compound & space group & case & expt. & method & remark & result \\
\hline
ordered Cd$_{0.8}$Hg$_{0.2}$O & C2/m & (001) plane strained biaxially by +2.4% & - & DFT (r2SCAN) & - & strain-induced change in total energy 7.593 meV atom⁻¹; mean in-plane normal stress in the tension-positive convention 3.727 GPa \\
LuN$_{4}$O$_{2}$Ta$_{2}$Y & Fmm2 & - & - & DFT (r2SCAN) & - & E$_{form}$ -2.12 eV/atom \\
Cl$_{6}$Cs$_{2}$NaTi & Fm$\bar{3}$m & pressurized to 1.5 GPa & - & DFT (PBEsol) & - & near-E$_{F}$ spin polarization 100 %; max. atomic spin moment m$_{s}$ 0.824 μB \\
HgCoC4N4Se4 & I-4 & -1.6% biaxial strain in the (001) plane & unstrained HgCoC4N4Se4 (I-4): volume 21.00 Å³/atom (213 K, diffraction) & PET-OMat-S+D3(BJ) (machine-learned potential) & doubtful: it relaxed to a cell whose proportions differ from the given one's by over 8% & volume 21.0 Å³ per atom \\
Ga2TaPO8 & Cmmm & at 6 GPa & - & B3LYP & - & calculated minimum direct energy gap 3.501 eV \\
Ga$_{7}$Ni$_{2}$Sc & I4/mmm & - & - & DFT (PBEsol) & - & E$_{form}$ -0.47 eV/atom \\
TaCo2 & Fd-3m & -0.75% biaxial strain in the (001) plane & unstrained TaCo2 (α, MgZn2 type, P63/mmc): density 12.73 g/cm³ (X-ray density, X-ray diffraction) & DFT (PBEsol) & - & density ρ 13.65 g/cc; avg. NN distance r$_{NN}$ 2.466 Å; shortest Co–neighbor distance in the first coordination shell 2.331 Å; maximum first-shell bond length around cobalt 2.348 Å; strain along the (001) plane normal 0.692 % \\
TiNb2WSe8 & Pmm2 & - & - & r²SCAN+rVV10 & - & calculated energy gap 0.00 eV \\
LiNbO2 & P63/mmc & - & - & rSCAN & - & calculated minimum direct energy gap 1.872 eV \\
CaCl$_{6}$SbTl & P312 & - & - & DFT (PBEsol) & - & hole effective mass (harmonic mean over directions) 1.405 mₑ \\
B$_{4}$V & Immm & - & - & WC & - & calculated energy gap 0.00 eV \\
MgMn3Hg2Te6 & C2 & - & - & PET-OMat-S (machine-learned potential) & - & bulk modulus B 36 GPa \\
Ge$_{2}$Li & R$\bar{3}$m & - & - & PET-OMat-S (machine-learned potential) & - & isotropic shear modulus μ (Hill approximation) 23.95 GPa; aggregate Young's modulus Y (VRH) 56.43 GPa; elastic stiffness constant C$_{11}$ 88.39 GPa; elastic stiffness constant C$_{12}$ 22.13 GPa; elastic stiffness constant C$_{13}$ 1.72 GPa; elastic stiffness constant C$_{33}$ 51.10 GPa \\
Au$_{3}$Ni$_{4}$ & I4/mmm & FM & - & WC & - & density of electronic states g(E) within roughly 0.4 eV on either side of the Fermi level 1.191 states/eV per atom; near-E$_{F}$ spin polarization -58.89 %; max. atomic spin moment m$_{s}$ 0.556 μB \\
Ge$_{8}$NbV$_{3}$ & Immm & - & - & DFT (r2SCAN) & - & E$_{form}$ -0.11 eV/atom \\
Au2ZnGeS4 & Pmn21 & - & - & PET-OMAD-S (machine-learned potential) & - & E$_{form}$ -0.25 eV/atom \\